Within PBE+D3(BJ), frankdicksonite (barium fluoride) is found to have a cell volume per atom of 20.2 A^3/atom. As measured, BaF2 (Fm-3m) has a volume of 19.86 Å³/atom (diffraction).

ordered CdS$_{0.5}$Te$_{0.5}$ (space group P$\bar{4}$m2) was studied in GGA-PBEsol, where its cell volume per atom equals 29.3 A^3/atom.

argutite (germanium dioxide) (TiO2 (rutile) type input geometry) was studied in revPBE+D3(BJ), where its cell volume per atom equals 9.6 A^3/atom. In experiments on it, the volume is 9.26 Å³/atom (diffraction).

Within LAK, ordered Mg$_{0.5}$Cd$_{0.5}$Te (space group P$\bar{4}$m2) is found to have a cell volume per atom of 36.0 A^3/atom.

SrGaGeH (space group P3m1) was studied in PET-OMAD-S (machine-learned potential), where its cell volume per atom equals 18.5 A^3/atom.

Within PET-OMAD-S (machine-learned potential), c-boron arsenide (under biaxial strain of -1.2% in the (111) plane) is found to have a cell volume per atom of 13.4 A^3/atom. Measurements on unstrained BAs (F-43m) find a volume of 13.63 Å³/atom (diffraction).

Within GGA-PBE, tetragonal rutile tin dioxide (TiO2 (rutile) type input geometry) is found to have a cell volume per atom of 12.5 A^3/atom. In the lab, it shows a volume of 11.97 Å³/atom (diffraction).

HfTaC$_2$ (hafnium tantalum carbide) (space group P$\bar{6}$m2) was studied in r²SCAN, where its cell volume per atom equals 13.8 A^3/atom.

TaGa$_3$ intermetallic (space group Pm$\bar{3}$m) was studied in GGA-PBEsol, where its cell volume per atom equals 15.7 A^3/atom. When TaGa3 (I4/mmm) is measured, the volume is 16.05 Å³/atom (diffraction).

Within AM05, InAlPAs (space group P3m1) (+1.5% biaxial strain in the (0001) plane) is found to have a cell volume per atom of 24.8 A^3/atom.

Al (space group Fm-3m) (+1% uniaxial strain along [110]) was studied in RPBE, where its cell volume per atom equals 16.8 A^3/atom. In experiments on unstrained Al (Fm-3m), the volume is 16.41 Å³/atom (diffraction).

YCo$_3$B$_2$ (yttrium cobalt boride) (space group P6/mmm) was studied in DFT-LDA, where its cell volume per atom equals 10.3 A^3/atom. As measured, it has a volume of 11.18 Å³/atom (diffraction).